In the lab, CuBiS2 (Pnma) shows a band gap of 1.65 eV (approximate value). HSE06+D3(BJ) predicts that CuBiS2 (space group Pnma, orthorhombic) has a calculated smallest direct gap of 1.412 eV.
As measured, CuI (zincblende, F-43m) has a band gap of 3.1 eV. r2SCAN0 gives wurtzite CuI a calculated smallest direct gap of 3.613 eV.
GGA-PBE gives GaAlN2 (space group P3m1, trigonal) a calculated smallest direct gap of 2.554 eV.
PBE0 predicts that Ca2NH (space group P-3m1, trigonal) (under uniaxial strain of -3% in the [0001] direction, other dimensions fixed) has a calculated smallest direct gap of 3.373 eV.
In the lab, GaAs0.6P0.4 (alloy, F-43m) shows a band gap of 1.91 eV (300 K). GLLB-SC predicts that Ga5P2As3 (space group Imm2) has a calculated smallest direct gap of 1.738 eV.
GW (G0W0 from PBE) predicts that AlCl3 (space group C2/m, monoclinic) (P = 2 GPa) has a calculated smallest direct gap of 7.689 eV.
Experiment gives BiOBr (P4/nmm) a smallest direct gap of 3.0 eV (293 K, optical absorption). GW (G0W0 from LDA) predicts that tetragonal BiOBr (space group P4/nmm, tetragonal) has a calculated smallest direct gap of 3.684 eV.
GW (G0W0 from PBE) gives HgMgSe2 (space group P3m1, trigonal) a calculated smallest direct gap of 0.693 eV.
GGA-PBEsol gives La3Si2N3O4 (space group I-4m2, tetragonal) (same cell size and shape as La3Ti2N3O4) a calculated smallest direct gap of 1.991 eV.
LDA predicts that Sr2TiSnO6 (space group P4mm, tetragonal) has a calculated smallest direct gap of 3.256 eV.
Experiment gives SiO2 (P42/mnm) an optical gap of 8.75 eV (single crystal, 290 K, optical absorption threshold). GGA-PBE predicts that SiO2 (space group P213) has a calculated smallest direct gap of 5.595 eV.
As measured, Al2O3 (R-3c) has a band gap of 8.8 eV. GGA-PBE predicts that Al2O3 (space group R3m, rhombohedral) has a calculated smallest direct gap of 4.117 eV.
LAK gives Pb3HfZr2O9 (space group Cmmm, orthorhombic) a calculated smallest direct gap of 3.107 eV.
HSE06@PBE gives In5P4As (space group I-4) (at 6 GPa) a calculated smallest direct gap of 1.403 eV.
GGA-PBEsol predicts that Mg2ZnO3 (space group I4/mmm) (+0.75% biaxial strain in the (001) plane) has a calculated smallest direct gap of 3.261 eV.
As measured, GaSe (P63/mmc) has a smallest direct gap of 1.97 eV (powder, diffuse reflectance). GW (G0W0 from PBEsol) predicts that beta-GaSe (space group P63/mmc) has a calculated smallest direct gap of 1.731 eV.